tetragonal scandium nitride (space group P4_2/mnm, tetragonal)
functional: PBEsol
volume: 14.5 Å³ per atom
experiment: ScN (Fm-3m): volume = 10.94 Å³/atom (diffraction)

tetragonal Al5CoY (space group P4/mmm, tetragonal)
functional: OFR2
enthalpy of formation: -0.49 eV/atom

monoclinic FeOSe2Y (space group C2/m, monoclinic)
functional: AM05+U
net spin moment: 0.61 μB per atom

hexagonal Au2MgSi2Ti (space group P-6m2, hexagonal)
functional: r2SCAN-L
remark: doubtful: it includes the strain energy of another functional's geometry
enthalpy of formation: -0.38 eV/atom

tetragonal CuGa3P2S2 (space group P-4m2, tetragonal)
functional: PBEsol
hole conductivity effective mass (directional harmonic mean): 0.317 m0
Voigt–Reuss–Hill shear modulus: 43.88 GPa
Hill-averaged Young's modulus: 112.5 GPa
C11: 157.2 GPa
C12: 35.97 GPa

BiSbGeO5 (space group Cm), +1.6% uniaxial strain along [001]
functional: CHGNet 0.3.0+D3(BJ) (machine-learned potential)
strain energy: 0.953 meV/atom
tension-positive uniaxial stress: 1.351 GPa

tetragonal Ag2Au2Sr (space group I4/mmm, tetragonal)
functional: PBEsol+D3
calculated VBM–CBM gap: 0.00 eV

orthorhombic Cu3GeLa4 (space group Pmm2, orthorhombic), biaxially strained by +0.8% in the (001) plane
functional: PBEsol
remark: without LO-TO splitting
highest phonon wavenumber at q = 0 (without LO–TO splitting): 178 cm⁻¹

trigonal PtS4Sn (space group P3m1, trigonal), superlattice period 1 + 1
functional: LDA
hole conductivity effective mass (directional harmonic mean): 1.187 m0

monoclinic NbO2Sr (space group C2/m, monoclinic), in the unit cell of SrVO2
functional: vdW-DF-C09
N(E) within ~0.4 eV of E_F: 0.496 states/eV per atom

trigonal HfS2SnTe2 (space group P3m1, trigonal), +1% uniaxial deformation along [11-20]
functional: r2SCAN+D3(BJ)
unit-cell edge length a: 3.834 Å
c-axis lattice parameter: 12.88 Å
D_calc: 6.201 g/cm³
average distance from each atom to its closest neighbor: 2.683 Å
minimum first-shell distance around S: 2.548 Å
maximum first-shell bond length around sulfur: 2.643 Å

tetragonal BaGePtZn2 (space group I4mm, tetragonal)
functional: optB88-vdW
volume: 21.7 Å³ per atom

CuAgO (space group Cmcm)
functional: PET-OMat-S (machine-learned potential)
maximum phonon frequency at Γ (simulation cell): 618.8 cm⁻¹

monoclinic ordered Mg0.5Cd0.5Te0.75S0.25 (space group Cm, monoclinic)
functional: PBEsol
hole conductivity effective mass (directional harmonic mean): 0.314 m0
Voigt–Reuss–Hill shear modulus: 13.87 GPa
Hill-averaged Young's modulus: 37.48 GPa
maximum phonon frequency at Γ (simulation cell): 329.9 cm⁻¹
E_mix (ref. MgCdS2 and MgCdTe2, both Cm): 6.570 meV/atom
polycrystalline Poisson's ratio ν (Hill average): 0.351

monoclinic Cu2MnSe3SnTe (space group Cm, monoclinic)
functional: PBEsol
lowest Γ-point phonon frequency excluding acoustic modes (imaginary reported as negative): 50.39 cm⁻¹

trigonal C4Cr2MoSi (space group P3m1, trigonal)
functional: PET-OMat-S (machine-learned potential)
volume: 11.3 Å³ per atom